Simulation summary

| formula | space group | functional | a-axis lattice constant [Å] | b [Å] | c [Å] | calculated density [g/cm^3] | mean NN distance [Å] | conventional unit cell angle β [°] | experiment |
|---|---|---|---|---|---|---|---|---|---|
| Na6ZnSn2 | C2/m | GGA-PBEsol | 9.988 | 5.431 | 9.239 | 2.951 | 2.965 | 98.22 | a = 10.077, b = 5.473, c = 9.316 Å (single crystal, 293 K, single-crystal X-ray diffraction, on the paper's own axes) |